Computed values

DFT-r2SCAN predicts that cubic Al₄RhRu₃ in Im-3m has a calculated band gap of 0.00 eV.
DFT-PBE predicts that sibirskite (CaHBO₃) (+2% biaxial strain in the (001) plane, other dimensions held) (remark: doubtful) has a hole mass (harmonic mean over directions) of 3.211 m_e.
DFT-r2SCAN predicts that Ge5SiN8 in I-4 (remark: doubtful) has a hole mass (harmonic mean over directions) of 1.451 m_e.
DFT-r2SCAN gives GaScBN3 in P3m1 a volume of 10.6 Å³/atom.
r2SCAN+D3(BJ)-ATM gives w-BN in P63mc (+0.8% biaxial strain in the (10-10) plane) a lowest optical phonon at the zone centre (negative if imaginary) of 485.2 cm⁻¹ and a mean electronic relative permittivity of 4.474. As measured, unstrained BN (cubic, F-43m) has an electronic permittivity of 4.5 (300 K).
DFT-r2SCAN gives NbSi6C7 in R3m (-1% biaxial strain in the (0001) plane) a density of states within about 0.4 eV of the Fermi level of 0.165 states/eV per atom, an energy relative to the unstrained cell of 3.827 meV/atom and a mean in-plane stress, positive in tension of -5.784 GPa.
RPBE gives rhombohedral MnHfNi₂O₆ in R3 (remark: not the ground state; doubtful) an energy of formation of -1.70 eV/atom.
MACE-MPA-0 (machine-learned potential) gives orthorhombic ordered SrHf₀.₅Ti₀.₅O₃ in Amm2 (-4.5% uniaxial strain along [010]) a volume of 13.1 Å³/atom.
optB88-vdW gives CuAu-ordered GaAs₀.₅Sb₀.₅ a bulk modulus of 51 GPa.
DFT-PBEsol predicts that Hf3SiGe2O12 in P2 has a calculated smallest direct gap of 4.380 eV.
PBE+U predicts that Na2CuCrF7 in Imma has a lattice constant a of 7.239 Å, a lattice constant b of 10.49 Å and a lattice constant c of 7.601 Å.
DFT-PBE predicts that cubic Ni₃Pt in Pm-3m (on the lattice of MnNi3) (remark: doubtful) has a net moment of 0.48 μB/atom. As measured, unstrained Ni3Pt (Cu3Au type (L1_2), ordered, Pm-3m) has a saturation moment per atom of 0.38 μB (annealed, ordered; extrapolated to 0 K).
PBE+D3(BJ) gives a freestanding sheet of ordered ZrS₀.₅Se₁.₅ an electron affinity of 5.28 eV.
GFN1-xTB (tight binding) predicts that trigonal AlB₅N₆ in P3m1 has a volume of 6.8 Å³/atom.
PBE+rVV10L predicts that rhombohedral Zr₃N in R-3c has a density of states at the Fermi level of 0.822 states/eV per atom.
DFT-PBE predicts that rhombohedral ScInO₃ in R3c has a bulk modulus of 161 GPa.
DFT (LDA) predicts that CsMnP in P4/nmm (spins alternating (100) planes) (remark: doubtful: it includes the strain energy of another functional's geometry) has an energy relative to the ferromagnetic start of 166.9 meV per Mn atom.
PBE+D3(BJ) gives monoclinic AlB₂N₂P in Cm (-1.5% uniaxial strain along [001]) (remark: doubtful: the result may have an error that comes from the set-up or the analysis) a longest distance from Al to its first shell of neighbours of 1.872 Å.
PBE+D3(BJ) gives tetragonal Sn₅MgO₆ in P4mm a calculated band gap of 0.47 eV.
r2SCAN+D3(BJ) predicts that trigonal Se in P3221 has a calculated smallest direct gap of 1.265 eV. In experiments on it, the smallest direct gap is 1.95 eV (at an unstated temperature).
DFT-r2SCAN predicts that a freestanding sheet of chromium thiobromide (-2.4% uniaxial strain in its plane, at right angles to a shortest lattice vector) has a net moment of 1.00 μB/atom.
DFT-PBEsol gives cubic La₄As₃ in I-43d a density of states within about 0.4 eV of the Fermi level of 0.821 states/eV per atom.
DFT-HSE06 predicts that orthorhombic TiZr₂SiO₈ in Cmmm (-3% uniaxial strain along [100]) has a calculated band gap of 3.34 eV.
PBE+D3(BJ) predicts that monoclinic ordered W₀.₅Mo₀.₅Se₀.₇₅Te₁.₂₅ in Pm (+2.25% shear strain between [100] and [010]) has a mean distance to the nearest neighbour of 2.653 Å, a shortest distance from Mo to its first shell of neighbours of 2.518 Å and a longest distance from Mo to its first shell of neighbours of 2.864 Å.
DFT-PBEsol predicts that SrCoNO2 in P4/mmm (+1.6% uniaxial strain along [110]) has a volume of 11.1 Å³/atom.
DFT-PBEsol gives Sc2GeSiO7 in Cm (remark: doubtful) a hole mass (harmonic mean over directions) of 2.927 m_e.
DFT-PBEsol predicts that monoclinic SnGa₃ in Cm has a lowest optical phonon at the zone centre (negative if imaginary) of 48.70 cm⁻¹.
DFT-PBEsol predicts that rhombohedral Nb₃ZrC₄ in R-3m (+2% biaxial strain in the (0001) plane, other dimensions held) has a mean distance to the nearest neighbour of 2.270 Å, a shortest distance from Nb to its first shell of neighbours of 2.260 Å and a longest distance from Nb to its first shell of neighbours of 2.264 Å.
DFT-PBE predicts that orthorhombic Fe₇Dy₄P₂ in Pbam has an energy of formation of -0.26 eV/atom.
DFT-r2SCAN predicts that a sheet of SnS (on the lattice of SnSe) (remark: doubtful: it relaxed to a cell whose proportions differ from the given one's by over 8%; without LO-TO splitting) has a top optical phonon of 322 cm-1.
DFT-PBE gives tetragonal InTe in I4/mcm (at 2 GPa) a change in volume of -8.098 %.
DFT-r2SCAN gives monoclinic CrLi₃P₂O₈ in C2/m a largest spin moment on one atom of 2.890 μB.